Simulation summary

MACE-MPA-0 (machine-learned potential) predicts that Ti$_{2}$MoCr$_{3}$ (P4/mmm, no. 123) has a mean atomic volume of 14.1 Å³ per atom. PET-MAD-S 1.6 (machine-learned potential) gives Ag2ClBr (Fmm2) a mean atomic volume of 31.6 Å³ per atom. PBEsol gives Hf3Se4 (P-1) a mean atomic volume of 21.1 Å³ per atom. r2SCAN+D3(BJ) gives Ga$_{2}$SiSe (I-42d, no. 122) a mean atomic volume of 23.0 Å³ per atom. r2SCAN+rVV10 predicts that Co$_{6}$Zn$_{2}$CdSi$_{3}$ (Cmmm, no. 65) has a mean atomic volume of 11.3 Å³ per atom. PBEsol gives hexagonal Mn$_{3}$Ge (P6$_{3}$/mmc, no. 194) a mean atomic volume of 11.5 Å³ per atom. Experiment gives RbAuSe (Cmcm) a volume of 31.76 Å³/atom (diffraction). PBEsol predicts that RbAuSe (Cmcm, no. 63) has a mean atomic volume of 31.9 Å³ per atom. r²SCAN predicts that LaScPd$_{10}$Ge$_{4}$ (C2/m, no. 12) has a mean atomic volume of 17.1 Å³ per atom. PET-OMat-S (machine-learned potential) predicts that YNi$_{4}$Si (Cmmm, no. 65) has a mean atomic volume of 13.6 Å³ per atom. PBEsol gives Fe$_{6}$Co (I4/mmm, no. 139) a mean atomic volume of 10.9 Å³ per atom. PBEsol predicts that In$_{4}$GaAs$_{5}$ (I4/m, no. 87) has a mean atomic volume of 21.8 Å³ per atom. MS-PBEl predicts that AuCuIn$_{2}$Te$_{4}$ (Fmm2, no. 42) has a mean atomic volume of 31.7 Å³ per atom. r²SCAN gives BaTiBi$_{3}$ (P6$_{3}$/mmc, no. 194) a mean atomic volume of 32.0 Å³ per atom. vdW-DF3-opt2 predicts that Ti2PS2 (R-3m) has a mean atomic volume of 17.4 Å³ per atom. PBEsol gives Ta8Pb (I4/mmm) a mean atomic volume of 18.3 Å³ per atom. rev-vdW-DF2 predicts that TiSn$_{2}$TaSe$_{3}$S$_{5}$ (Pm, no. 6) has a mean atomic volume of 23.0 Å³ per atom. SevenNet-0 (machine-learned potential) predicts that Fe$_{3}$PdPt$_{3}$Ni$_{2}$ (Cm, no. 8) has a mean atomic volume of 13.3 Å³ per atom. r²SCAN gives MgBiS$_{2}$Br (C2/m, no. 12) a mean atomic volume of 24.1 Å³ per atom. PBEsol gives CoIrIn$_{4}$ (I422, no. 97) a mean atomic volume of 18.9 Å³ per atom. PET-OMAD-S (machine-learned potential) predicts that Cs$_{2}$BaSn$_{2}$S$_{4}$ (C2/m, no. 12) has a mean atomic volume of 32.4 Å³ per atom. Experimentally, InAs (F-43m) has a volume of 27.79 Å³/atom (diffraction). GFN1-xTB (tight binding) predicts that rock-salt InAs (Fm-3m, no. 225) has a mean atomic volume of 19.4 Å³ per atom. r²SCAN gives BaPtGa3 (I4mm) a mean atomic volume of 21.8 Å³ per atom. r²SCAN gives MgScNO (P4/mmm, no. 123) a mean atomic volume of 10.6 Å³ per atom. r²SCAN gives BiSbV$_{2}$O$_{8}$ (I-4, no. 82) a mean atomic volume of 12.4 Å³ per atom.